Calculated properties

B4PAs2Sb in No. 160, (11-20) face, film 3.4 angstroms in thickness by GGA-PBEsol => E_surf 1.11 J/m²
LiCdPSe4 in No. 82, (100) face, film 15.4 angstroms in thickness by GGA-PBEsol => electron affinity χ 4.01 eV
MnGa4Al in No. 140, neutral interstitial O atom, 24-atom host supercell by MS1 => DOS within ~0.4 eV of EF 0.431 states/eV per atom, DOS spin polarization near EF -16.79 %, largest on-site spin moment 1.854 μB
MgSc3Au2 in P4/mmm, neutral Mg-on-Sc antisite (14-fold site), 54-atom cell, from the pure elements by r²SCAN => formation energy 0.31 eV
AgBiSTe in No. 129, Pb substituting for Bi, 1/8 substitution by PBEsol+D3(BJ) => DOS within ~0.4 eV of EF 0.391 states/eV per atom
Nb3Te2Se4 in No. 1 by r²SCAN+D3(BJ) => V/N 23.9 Å3/atom
AgCu6 in No. 71, (100) face, film 5.3 angstroms in thickness by HSE => work function Φ 4.26 eV
PdNi2Al3 in No. 123, (110) face, film 6.2 angstroms in thickness by r²SCAN => E_surf 1.61 J/m²
PdNi3Au3In3 in P3m1 by r²SCAN => DOS within ~0.4 eV of EF 0.511 states/eV per atom
VAu2 in No. 63 by DFT-LDA => magnetization M 0.49 μB/atom
Sc2CuAl in No. 123, neutral Al-site vacancy, vs. pure elements, 32 atoms/cell by r²SCAN (remark: doubtful) => formation energy 2.03 eV
HfTiTe4 in No. 10 by r²SCAN+D3(BJ) => average interlayer spacing 6.638 Å
Zn3SSe2 in No. 157 by r²SCAN => lattice parameter a 6.817 Å, c lattice constant 6.463 Å
Ba2YS3, (010)-oriented slab, approximately 13 Å thick, indexed in the ordered unit cell, with Te on the outermost S sites by HSE => calculated band gap 0.00 eV
Ag2CdGeS4 in Pmn21, W substituting for Ag, 1 in 8 by DD-r²SCANH => calculated largest energy gap near the Fermi level 0.759 eV, calculated HOMO-LUMO gap 0.759 eV, net spin magnetisation per cell 1 μB, largest on-site spin moment 0.743 μB [experiment: undoped Ag2CdGeS4 (Pna21): band gap 2.32 eV (UV/vis/NIR diffuse reflectance)]
NiAl5 in P-3m1, (11-20) surface, 8.4 Å film by r²SCAN => E_surf 1.26 J/m²
Ba4O3 in No. 215, Sr substituting for Ba, 1/16 substitution by HSE => substitutional energy -0.04 eV
La5AlSe8 in I-4, P substituting for Se (site 1 of 2), 1 in 16 by PET-OMat-S (machine-learned potential) => substitutional energy 1.13 eV
Ru2Co2PtAl5 in No. 99, neutral Al-site vacancy (site 2 of 5), 40-atom host supercell by GGA-PBEsol (remark: doubtful) => net spin magnetisation per cell 0.000 μB
Lu2Si2O7 in C2/m, Sn substituting for Lu, 1 in 6 by r²SCAN+D3(BJ) => net spin magnetisation per cell 1 μB, largest on-site spin moment 0.244 μB
Sn7SiGe8 in No. 8, neutral Ge-site vacancy (site 5 of 8), 48-atom host supercell by r²SCAN (remark: doubtful: a label or description may not fit the structure that was computed) => DOS within ~0.4 eV of EF 0.172 states/eV per atom
Co6Pd2FeNi in Amm2 by DFT-LDA => magnetization M 1.34 μB/atom
TaMoRuCo5 in No. 38 by HSE => DOS within ~0.4 eV of EF 0.419 states/eV per atom
C1b MnAuSb by GGA-PBEsol => V/N 21.2 Å3/atom [experiment: volume 21.58 Å³/atom (diffraction)]